With MACE-MPA-0 (machine-learned potential), we obtain for tetragonal BaNb<sub>2</sub>O<sub>6</sub>Sn [P4/mmm, #123] a Voigt–Reuss–Hill shear modulus of 49.23 GPa, a Young's modulus (Voigt–Reuss–Hill average) of 135.0 GPa, an elastic modulus C<sub>11</sub> of 298.2 GPa, an elastic modulus C<sub>12</sub> of 116.1 GPa, an elastic modulus C<sub>13</sub> of 120.0 GPa and an elastic modulus C<sub>33</sub> of 267.8 GPa.

Calculations on tetragonal LiAlH<sub>4</sub> (LAH) [I4<sub>1</sub>/a, #88] with PBEsol yield a m<sub>e</sub>* of 0.49 m₀.

Calculations on Mg3ZnSn2O8 [R-3m] (-0.8% uniaxial strain along [0001]) with PET-OMat-S (machine-learned potential) yield a strain energy of 0.548 meV/atom and a σ (uniaxial, tension positive) of -1.776 GPa.

Calculations on tetragonal B<sub>2</sub>CoFe [I-4m2, #119] with PBE yield a volume per atom of 8 Å³ per atom.

With RPBE, we obtain for monoclinic BrGe<sub>4</sub>IP<sub>2</sub> [Cm, #8] (remark: doubtful) a DOS within ~0.2 eV of E<sub>F</sub> of 0.035 states/eV per atom.

Calculations on rhombohedral CuGaO<sub>2</sub> (copper gallium oxide) [R3m, #160] with PBEsol yield a DOS within ~0.2 eV of E<sub>F</sub> of 0.356 states/eV per atom.

With PBE, we obtain for rhombohedral Hg<sub>2</sub>STe [R3m, #160] an elastic modulus C<sub>33</sub> of 68.81 GPa, an elastic modulus C<sub>44</sub> of 10.09 GPa, a Voigt-Reuss-Hill Poisson ratio ν<sub>VRH</sub> of 0.362, a polycrystalline longitudinal sound velocity of 2.764 km s⁻¹, a polycrystalline transverse sound velocity of 1.287 km s⁻¹ and a θ<sub>D</sub> from elastic constants of 135.7 K.

With LDA, we obtain for trigonal PtTe<sub>2</sub> (platinum ditelluride) [P-3m1, #164] a DOS within ~0.2 eV of E<sub>F</sub> of 0.409 states/eV per atom.

With SevenNet-0 (machine-learned potential), we obtain for tetragonal CNTi<sub>2</sub> [P4/mmm, #123] (with the lattice vectors of Zr<sub>2</sub>CN) a Voigt–Reuss–Hill shear modulus of 64.35 GPa, a Young's modulus (Voigt–Reuss–Hill average) of 154.6 GPa, an elastic modulus C<sub>11</sub> of 185.9 GPa, an elastic modulus C<sub>12</sub> of 10.16 GPa, an elastic modulus C<sub>13</sub> of 59.18 GPa and an elastic modulus C<sub>33</sub> of 146.9 GPa. Experiment gives unstrained CNTi2 (alloy, Fm-3m) a Young's modulus of 430 GPa (sound velocity).

Calculations on orthorhombic Ca<sub>3</sub>F<sub>8</sub>Pb [Cmmm, #65] (under biaxial strain of -3% in the (001) plane) with PBEsol yield a volume per atom of 14 Å³ per atom.

With r2SCAN, we obtain for tetragonal BiO<sub>6</sub>PPb<sub>2</sub> [P4/mmm, #123] (remark: doubtful: it includes the strain energy of another functional's geometry) a ΔH<sub>f</sub> of -1.1 eV per atom.

Calculations on tetragonal AlCo<sub>2</sub>Ti [P4/mmm, #123] with LAK (remark: doubtful) yield a net magnetic moment μ of 0.3 μB per atom. As measured, AlCo2Ti (L2_1, Fm-3m) has a saturation moment per atom of 0.177 μB.

With r2SCAN0, we obtain for tetragonal BiO<sub>8</sub>V<sub>2</sub>Y [I-4, #82] a calculated lowest direct bandgap of 4.671 eV. Experimentally, Bi0.5Y0.5VO4 (alloy, I41/amd) has a band gap of 2.7 eV (diffuse reflectance onset).

With SevenNet-l3i5 (machine-learned potential), we obtain for orthorhombic GeO<sub>8</sub>Sn<sub>3</sub> [Cmmm, #65] a volume per atom of 12 Å³ per atom.

Calculations on tetragonal AgCl<sub>2</sub>Li [I4<sub>1</sub>/amd, #141] with PET-MAD-S 1.6 (machine-learned potential) (remark: without LO-TO splitting) yield a top zone-centre optical mode of 270 cm^-1.

With PBEsol, we obtain for 2H-copper indium oxide (under biaxial strain of -0.8% in the (11-20) plane) a calculated lowest direct bandgap of 0.748 eV.